Calculated properties

Task: estimate the PET-MAD-S 1.6 (machine-learned potential) result for Heusler TaNi2Al (biaxially strained by +1% in the (001) plane).
Answer: lowest zone-center optical phonon frequency (negative if imaginary) 115.6 1/cm

Q: What does HSE06 give for Mg4HgSeTe4 (Imm2, No. 44)?
A: The max. Γ phonon freq. (computed cell) is 282.4 1/cm.

Task: estimate the r2SCAN result for NbSbO5 (P4/n, No. 85).
Answer: effective mass of electrons 0.54 m_0

Task: estimate the r²SCAN+D4 result for Sr2Bi2O7 (Imma, No. 74) (biaxially strained by -0.5% in the (010) plane).
Answer: elastic strain energy 0.472 meV per atom and average in-plane normal stress (+ tensile, − compressive) -1.012 GPa

Q: What does rev-vdW-DF2 give for CuAgBr2Cl2 (C2, No. 5) (remark: not the ground state)?
A: The magnetization M is 0.00 μB per atom.

Task: estimate the r2SCAN result for full-Heusler Co2FeAl (uniaxial strain ε = -2.4% along [001]).
Answer: lowest zone-center optical phonon frequency (negative if imaginary) 255.3 1/cm

Task: estimate the SevenNet-l3i5 (machine-learned potential) result for ZnGaAlSeTe3 (P1, No. 1).
Answer: E_f -0.51 eV per atom

Task: estimate the PBEsol result for MgPb3Sn2Se6 (P3m1, No. 156).
Answer: lowest zone-center optical phonon frequency (negative if imaginary) 30.61 1/cm

Q: What does HSE06 give for CsMg2Zn2As3 (Pmmm, No. 47)?
A: The calculated energy gap is 1.49 eV.

Q: What does HSE06+D3(BJ) give for HSbS2 (C2/m, No. 12) (biaxially strained by +1.6% in the (010) plane)?
A: The lowest zone-center optical phonon frequency (negative if imaginary) is -45.87 1/cm.

Q: What does HLE16 give for AuAsO4 (I-4, No. 82)?
A: The ε∞ (isotropic average) is 5.085, the n_avg (long-wavelength limit, mean over directions) is 2.255 and the double refraction (ne − no) is -0.699.

Q: What does r²SCAN+D3(BJ)-ATM give for Y2SiGeO7 (P2_1/m, No. 11)?
A: The max. Γ phonon freq. (computed cell) is 1006 1/cm and the alloy formation enthalpy from the P21/m parent compounds Y2Si2O7 and Y2Ge2O7 is 0.251 meV per atom.

Q: What does HSE06 give for Na2MnSnBr6 (R3, No. 146)?
A: The lowest zone-center optical phonon frequency (negative if imaginary) is 48.76 1/cm.

Task: estimate the r2SCAN result for InGaSTe2 (Cc, No. 9).
Answer: directionally averaged hole effective mass (harmonic mean) 0.416 m_0, max. Γ phonon freq. (computed cell) 368.7 1/cm and alloy formation enthalpy from the Cc parent compounds Ga2STe2 and In2STe2 1.244 meV per atom

Q: What does GW (G₀W₀@r²SCAN) give for Ag2S3Mo3O16 (C2, No. 5)?
A: The calculated lowest direct bandgap is 4.182 eV.

Q: What does r2SCAN give for Cu3PSe4 (P-43m, No. 215)?
A: The density of states within about 0.2 eV of the Fermi energy is 0.304 states/eV per atom, the Voigt–Reuss–Hill shear modulus is 26.24 GPa, the E_Hill is 70.09 GPa, the elastic stiffness c11 is 91.91 GPa, the elastic stiffness c12 is 60.55 GPa and the elastic stiffness c44 is 37.06 GPa.

Task: estimate the PBEsol result for A15 Mo3Ir (uniaxial strain ε = -2% along [111]).
Answer: lowest zone-center optical phonon frequency (negative if imaginary) 88.51 1/cm

Task: estimate the r²SCAN+D3(BJ) result for AlSbSiS (P3m1, No. 156).
Answer: V/N 25.4 Å^3/atom

Task: estimate the r2SCAN result for CaBi2O6 (P-31m, No. 162) (+1% equibiaxial strain in (0001), other strain components zero) (remark: without LO-TO splitting).
Answer: highest-frequency Γ mode without LO–TO splitting 567 1/cm

Task: estimate the r2SCAN result for Sr2SnF8 (C2/m).
Answer: E_f -3.58 eV per atom

Q: What does MN12-SX give for MgZnO2 (Pmmn) (+1% biaxial strain in the (100) plane)?
A: The calculated lowest direct bandgap is 4.747 eV.
Experiment gives MgZnO2 (alloy, P63mc) a band gap of 4.5 eV (film).

Task: estimate the rVV10 result for HfTi2Te6 (P-31m, No. 162) (biaxially strained by -3% in the (0001) plane) (remark: doubtful).
Answer: elastic strain energy 13.73 meV per atom

Q: What does r2SCAN give for AgCuGa2 (I-4m2, No. 119)?
A: The E_f is 0.08 eV per atom.

Task: estimate the PBEsol result for Sr2AuP (R3m).
Answer: K0 34 GPa